First-principles data

When Ti3Co4Ag (P3m1) is calculated with PET-OMat-S (machine-learned potential), the volume is 14.0 Å³ per atom.

When InN (P42/mnm, #136) is calculated with PET-MAD-S 1.6+D3(BJ) (machine-learned potential), the volume is 16.1 Å³ per atom. In experiments on InN (P63mc), the volume is 15.39 Å³/atom (diffraction).